Q: What does PW91 give for tetragonal BaAg₂O₂ [I4₁/amd, no. 141] ((110) plane strained biaxially by +0.5%)?
A: The mean atomic volume is 19.4 Å^3/atom.

Q: What does r2SCAN meta-GGA give for InAgSi2O6 [I-42m] (at 8 GPa)?
A: The mean atomic volume is 8.9 Å^3/atom.

Task: estimate the GGA-PBE result for rhombohedral PtPbSTe [R3m, no. 160].
Answer: mean atomic volume 25.3 Å^3/atom

Task: estimate the PET-MAD-S 1.6+D3(BJ) (machine-learned potential) result for Ga4TeSeS2 [P3m1].
Answer: mean atomic volume 24.1 Å^3/atom

Task: estimate the r2SCAN meta-GGA result for tetragonal PbGeSi₁₄ [P-4m2, no. 115].
Answer: mean atomic volume 21.2 Å^3/atom

Q: What does revPBE give for chalcopyrite ZnSnAs2 [I-42d] (at 6 GPa)?
A: The mean atomic volume is 25.1 Å^3/atom.
As measured, ZnSnAs2 (I-42d) at ambient pressure has a volume of 25.04 Å³/atom (diffraction).

Q: What does GGA-PBEsol give for TlCuO [Cmme]?
A: The mean atomic volume is 18.9 Å^3/atom.

Task: estimate the PET-MAD-S 1.6 (machine-learned potential) result for OsTcO6 [P4/mmm] (at 4 GPa).
Answer: mean atomic volume 12.8 Å^3/atom

Q: What does PET-MAD-S 1.6 (machine-learned potential) give for hexagonal NaSnN [P6₃mc, no. 186]?
A: The mean atomic volume is 17.6 Å^3/atom.
When NaSnN (P63mc) is measured, the volume is 17.44 Å³/atom (220 K, diffraction).

Task: estimate the MACE-MPA-0 (machine-learned potential) result for orthorhombic W₂VCrN₄ [Pmm2, no. 25].
Answer: mean atomic volume 9.3 Å^3/atom

Task: estimate the PET-OMat-S (machine-learned potential) result for cubic RuCu₂ [Fm-3m, no. 225].
Answer: mean atomic volume 15.6 Å^3/atom

Q: What does Vashishta (force field) give for β-tridymite SiO₂ [P6₃/mmc, no. 194] (-0.8% [0001] uniaxial strain)?
A: The mean atomic volume is 17.1 Å^3/atom.
In experiments on unstrained SiO2 (P63/mmc), the volume is 15.23 Å³/atom (diffraction).

Q: What does SevenNet-l3i5 (machine-learned potential) give for TiMoCo6 [P-6m2]?
A: The mean atomic volume is 11.5 Å^3/atom.

Q: What does PET-OMat-S (machine-learned potential) give for trigonal Ti₃Mo₂Cu₅ [P3m1, no. 156] (at 10 GPa)?
A: The mean atomic volume is 13.5 Å^3/atom.

Q: What does GGA-PBEsol give for SnGe3SSe3 [Pmm2] (at 8 GPa)?
A: The mean atomic volume is 20.0 Å^3/atom.

Q: What does LAK give for A15 V3Si [Pm-3n] (at 4 GPa)?
A: The mean atomic volume is 13.0 Å^3/atom.
In the lab, V3Si (Pm-3n) at ambient pressure shows a volume of 13.30 Å³/atom (diffraction).

Task: estimate the SevenNet-l3i5+D3(BJ) (machine-learned potential) result for monoclinic Pb₃ZrTi₂O₉ [Pm, no. 6] ((010) plane strained biaxially by +0.8%).
Answer: mean atomic volume 13.7 Å^3/atom

Task: estimate the GGA-PBE result for cubic Mn [Fm-3m, no. 225].
Answer: mean atomic volume 10.8 Å^3/atom
When Mn (I-43m) is measured, the volume is 12.21 Å³/atom (298 K, diffraction).

Q: What does GGA-PBEsol give for tetragonal Mg₂GaVP₄ [I-4, no. 82] ((100) plane strained biaxially by -1%)?
A: The mean atomic volume is 21.6 Å^3/atom.

Task: estimate the r2SCAN meta-GGA result for rhombohedral Cs₄HfGeCl₁₂ [R-3m, no. 166].
Answer: mean atomic volume 31.4 Å^3/atom

Q: What does r2SCAN meta-GGA give for tetragonal LaC2 [I4/mmm]?
A: The mean atomic volume is 17.1 Å^3/atom.
Experiment gives LaC2 (I4/mmm) a volume of 16.95 Å³/atom (diffraction).

Task: estimate the PET-MAD-S 1.6 (machine-learned potential) result for rhombohedral CaGaScN₂ [R3m, no. 160].
Answer: mean atomic volume 14.1 Å^3/atom

Q: What does rigid-ion Morse (force field) give for tetragonal Sr₂TiSnO₆ [P4mm, no. 99] ((001) plane strained biaxially by +1.5%) (remark: doubtful)?
A: The mean atomic volume is 13.0 Å^3/atom.

Q: What does PET-OMat-S (machine-learned potential) give for trigonal V₄WCN₄ [P3m1, no. 156]?
A: The mean atomic volume is 9.1 Å^3/atom.